crystal & space group & case & functional & remark & volume [Å³ per atom] & expt. \\
\hline
Co1 Ge1 Na2 O4 & Pmn2$_{1}$ & +2% (100) biaxial strain & SevenNet-l3i5 (machine-learned potential) & - & 14.2 & unstrained Co1 Ge1 Na2 O4 (Pc): volume 13.38 Å³/atom (diffraction) \\
Li2SrNb2O7 & I4/mmm & - & DFT-PBE & - & 12.1 & volume 11.76 Å³/atom (diffraction) \\
Sc$_3$LiNa$_2$S$_6$ & P2/m, no. 10 & P = 5 GPa & RPBE & - & 18.0 & - \\
AuSbPBr & P3m1, no. 156 & P = 0.5 GPa & PBE+D3(BJ) & - & 25.0 & - \\
Cu$_2$BrI & P3m1, no. 156 & - & DFT-PBEsol & - & 24.0 & - \\
Hg$_2$AsCl & P3m1, no. 156 & - & PBE+D3(BJ) & - & 30.8 & - \\
SnCdTi$_4$C$_2$ & P-6m2, no. 187 & (0001)-plane biaxial strain: +2.4% & DFT (LDA) & - & 14.6 & - \\
Zr$_3$SiO$_8$ & Pmm2, no. 25 & - & SevenNet-0 (machine-learned potential) & - & 11.5 & - \\
gallium(II) sulfide & R-3m, no. 166 & (0001)-plane biaxial strain: -2.4% & SevenNet-0+D3(BJ) (machine-learned potential) & - & 20.7 & unstrained GaS (P63/mmc): volume 21.57 Å³/atom (diffraction) \\
rock-salt potassium chloride & - & - & DFT-PBE & - & 32.5 & volume 30.94 Å³/atom (diffraction) \\
Hg$_5$Se$_2$Te$_3$ & C2, no. 5 & (001)-plane biaxial strain: -1.5% & DFT-PBE & - & 33.9 & - \\
Zr5SiN8 & R-3m & - & DFT-PBEsol & - & 12.6 & - \\
Mg2STe & P3m1 & -1% biaxial strain in the (0001) plane & SevenNet-0 (machine-learned potential) & - & 28.1 & - \\
θ-aluminum oxide & - & - & DFT (LDA) & - & 9.2 & volume 9.37 Å³/atom (diffraction) \\
PtZrSe$_4$ & P2/m, no. 10 & P = 3 GPa & GFN1-xTB (tight binding) & doubtful: it relaxed to a cell whose proportions differ from the given one's by over 8% & 20.3 & - \\
Pt$_2$CsSe$_3$ & R-3m, no. 166 & (0001)-plane biaxial strain: +0.5% & PET-OMAD-S+D3(BJ) (machine-learned potential) & - & 25.9 & - \\
MoWN$_2$ & Pmm2, no. 25 & - & PET-MAD-S 1.6 (machine-learned potential) & - & 10.1 & - \\
BaNCTeCl & P21/m & +1.2% biaxial strain in the (100) plane & PET-OMat-S (machine-learned potential) & - & 28.6 & - \\
PtVHfSe$_6$ & P3m1, no. 156 & (11-20)-plane biaxial strain: +1% & PBE+D3(BJ) & - & 21.7 & - \\
D019 GaTi$_3$ & - & uniaxial strain ∥ [11-20]: +0.75% & rev-vdW-DF2 & - & 16.1 & unstrained GaTi3 (P63/mmc): volume 16.54 Å³/atom (diffraction) \\
Li$_3$CsS$_2$ & P-3m1, no. 164 & (0001)-plane biaxial strain: -2% & DFT-r2SCAN & doubtful & 32.3 & - \\
NbTaCN & P3m1, no. 156 & (10-10)-plane biaxial strain: -3.6% & revPBE & - & 13.6 & - \\
CoCr2O4 & F-43m & -0.75% biaxial strain in the (111) plane & DFT-r2SCAN & - & 10.3 & unstrained CoCr2O4 (Fd-3m): volume 10.34 Å³/atom (diffraction) \\
tungsten(VI) oxide & P4/nmm, no. 129 & - & r2SCAN+rVV10 & - & 13.9 & volume 13.83 Å³/atom (diffraction) \\